Simulation summary

Be1 Br4 Cu2 [I-42m, #121] by MACE-MPA-0 (machine-learned potential) → bulk modulus 25 GPa
ordered KBa0.5Sr0.5I3 [R3, #146], under biaxial strain of -0.5% in the (0001) plane by DFT (r2SCAN) → static dielectric constant 5.7
ordered Mg0.25Hg0.125Zn0.625S [P3m1, #156] by PET-OMat-S+D3(BJ) (machine-learned potential) → shear modulus (Hill average) 24.84 GPa, Young's modulus (Hill average) 66.44 GPa, elastic constant C11 102.3 GPa, elastic constant C12 52.71 GPa, elastic constant C13 44.35 GPa, elastic constant C33 126.4 GPa
Ge1 Mo1 Ni1 [Imma, #74] by optB86b-vdW → density of states within about 0.2 eV of the Fermi level 0.648 states/eV per atom
C2 V2 Zr1 [Immm, #71] by PET-MAD-S 1.6 (machine-learned potential) → lowest optical phonon at the zone centre (negative if imaginary) 155.7 cm⁻¹
Al2 Pd1 [Fm-3m, #225], [110]–[001] shear strain: +2.25% by EAM (force field) → lowest optical phonon at the zone centre (negative if imaginary) 204.3 cm⁻¹
C1 Si3 [Imm2, #44], under biaxial strain of -3% in the (001) plane by DFT (r2SCAN) (remark: without LO-TO splitting) → highest zone-center phonon 694 cm⁻¹
Al4 Lu3 Y1 [Im-3m, #229] by r2SCAN-L → formation energy -0.41 eV per atom
Au1 Cu2 Zn5 [I4/mmm, #139] by rev-vdW-DF2 → density of states within about 0.2 eV of the Fermi level 0.237 states/eV per atom
Mg1 N6 Sr2 Zr3 [C2/m, #12] by DFT (r2SCAN) → mean distance from Sr to its 6 nearest neighbours 2.574 Å, mean distance from Mg to its 6 nearest neighbours 2.490 Å
Al8 Co1 Fe1 Mn2 [I4/mmm, #139] by DFT (LDA) → magnetic moment 0.19 μB per atom
Nb1 Se4 Zr1 [P2/m, #10] by MS-B86bl → theoretical band gap 0.00 eV
thallous chloroplatinate [Fm-3m, #225] by DFT (PBEsol) (remark: without LO-TO splitting) → highest zone-center phonon 347 cm⁻¹
Ge1 Nb1 Ta1 [I4mm, #107] by DFT (r2SCAN) → volume 17.0 Å³ per atom
B2 Mo1 Ta1 [Amm2, #38] by r2SCAN+SOC → volume 10.7 Å³ per atom
lanthanum fluoroselenide [P63mc, #186] by DFT (r2SCAN) (remark: without LO-TO splitting) → highest zone-center phonon 252 cm⁻¹
MoP [P-6m2] by DFT (r2SCAN) → lattice constant a 3.235 Å, lattice constant c 3.181 Å, density 7.309 g/cm³, mean distance to the nearest neighbour 2.453 Å, mean distance from Mo to its 6 nearest neighbours 2.453 Å; vs observed: a = 3.23 Å (hP2), density = 7.34 g/cm³ (hexagonal, 298 K)
Au2 In3 Ir1 [P4/mmm, #123], at the lattice parameters of Mg3IrAu2 by DFT (r2SCAN) (remark: without LO-TO splitting) → highest zone-center phonon 197 cm⁻¹
Cd8Se3Te5 [P3m1] by PET-OMAD-S (machine-learned potential) → volume 31.9 Å³ per atom
M'-gadolinium orthotantalate, under biaxial strain of -1% in the (001) plane by PBEsol+SOC → magnetic moment 1.16 μB per atom; vs observed: unstrained GdTaO4 (C2/c): saturation moment per atom = 1.147 μB (powder, saturating magnetisation at 2 K and 9 T)
ordered Ga0.5Al0.5Sb [Pmm2, #25] by PET-OMAD-S (machine-learned potential) → bulk modulus 48 GPa
Cr1 H5 K2 [P4/mmm, #123] by DFT (LDA) (remark: not the ground state) → largest spin moment on one atom 2.676 μB
antiperovskite Mn3SnN [Pm-3m] by DFT (PBEsol) → magnetic moment 0.48 μB per atom; vs observed: saturation moment per atom = 0.396 μB (perovskite, ferromagnetic, per Mn atom)
B3 Ga1 O12 Sc4 [P-1, #2] by DFT (r2SCAN) → volume 11.5 Å³ per atom
SnHgZn3S3Te2 [Cm] by DFT (r2SCAN) → lowest optical phonon at the zone centre (negative if imaginary) 19.42 cm⁻¹
Ag3As [Pmmn] by MACE-MPA-0 (machine-learned potential) → lowest optical phonon at the zone centre (negative if imaginary) 41.63 cm⁻¹
Al2 Ir1 Y1 [Cmcm, #63] by DFT (LDA) → formation energy -0.87 eV per atom
Pd1 Ta5 [Cmmm, #65] by rev-vdW-DF2 → density of states within about 0.4 eV of the Fermi level 0.912 states/eV per atom
HfZr4MoN6 [P3m1] by PET-MAD-S 1.6 (machine-learned potential) → formation energy -1.66 eV per atom
Al4 Nb1 Ni3 [Pm, #6] by DFT (r2SCAN) → density 5.873 g/cm³, mean distance to the nearest neighbour 2.446 Å, lattice constant a 5.244 Å, lattice constant b 3.930 Å, lattice constant c 5.372 Å, β of the conventional cell 105.7 °
Cu3Au-type Ni3In by DFT (PBEsol) → lowest optical phonon at the zone centre (negative if imaginary) 133.7 cm⁻¹
Mo2 S1 Se3 Te2 W1 [Cm, #8] by hybrid DFT (HSE06) → theoretical band gap 1.36 eV